Computed values

- CaMgRuH6 (F-43m, cubic), Be-on-Mg substitution, 1 out of 8: GW (G₀W₀@r2SCAN) calculated largest spacing between adjacent energy levels near the Fermi level 3.904 eV, calculated occupied-unoccupied gap 3.904 eV
- ordered GaP0.8Sb0.2 (Cm, monoclinic), neutral Sb-on-Ga antisite (site 4 of 5), 30-atom supercell: B1WC calculated largest spacing between adjacent energy levels near the Fermi level 1.020 eV, calculated occupied-unoccupied gap 1.020 eV
- Cd5HgSe4Te2 (Cm, monoclinic), neutral Cd-on-Te antisite (next to 4 Cd), 36-atom supercell: r2SCAN-L calculated largest spacing between adjacent energy levels near the Fermi level 0.381 eV, calculated occupied-unoccupied gap 0.032 eV
- Tl6SBr4 (P4/mnc, tetragonal), neutral S monovacancy, 44-atom supercell: GGA-PBEsol calculated largest spacing between adjacent energy levels near the Fermi level 0.694 eV, calculated occupied-unoccupied gap 0.621 eV
- ordered MgS0.25Se0.75 (Pmn21, orthorhombic), Cl-on-S substitution, 1 out of 4: SCAN calculated largest spacing between adjacent energy levels near the Fermi level 3.274 eV, calculated occupied-unoccupied gap 0.000 eV
- HgZn2S3 (Pmm2), neutral Zn vacancy (site 1 of 3), 48-atom cell: GGA-PBEsol calculated largest spacing between adjacent energy levels near the Fermi level 0.869 eV, calculated occupied-unoccupied gap 0.000 eV
- TaS4 (C2/c), Sb substituting for S (site 4 of 4), 3.12% Sb: HSE06+D3(BJ) calculated largest spacing between adjacent energy levels near the Fermi level 0.489 eV, calculated occupied-unoccupied gap 0.000 eV
- Mg3BN3 (P63/mmc, hexagonal), As-on-Mg substitution (4-fold site), 1 out of 18: HSE calculated largest spacing between adjacent energy levels near the Fermi level 1.927 eV, calculated occupied-unoccupied gap 0.000 eV, total spin magnetic moment of the cell 1 μB, maximum site-projected spin moment 0.131 μB
- Mg2MnCl6, neutral Cl vacancy (next to 1 Mg and 2 Mn) in a sheet, 27-atom cell: HISS calculated largest spacing between adjacent energy levels near the Fermi level 3.190 eV, calculated occupied-unoccupied gap 2.201 eV, total spin magnetic moment of the cell 14 μB, maximum site-projected spin moment 4.653 μB
- K2SrCr2O8 (R-3m, rhombohedral): RS-DDH calculated largest spacing between adjacent energy levels near the Fermi level 5.686 eV, calculated occupied-unoccupied gap 5.686 eV
- ordered Cd0.5Zn0.5Se (C2, monoclinic), Cl-on-Se substitution (next to 1 Cd and 3 Zn), 1 out of 18: vdW-DF3-opt1 calculated largest spacing between adjacent energy levels near the Fermi level 0.559 eV, calculated occupied-unoccupied gap 0.000 eV [lab value: undoped Cd0.5Zn0.5Se (alloy, F-43m): band gap 2.1 eV (experimental value quoted from Adachi's 2009 compilation)]
- Rb2HfF6 (P-3m1, trigonal), Cs-on-Rb substitution, 1 out of 6: r²SCAN calculated largest spacing between adjacent energy levels near the Fermi level 8.074 eV, calculated occupied-unoccupied gap 8.074 eV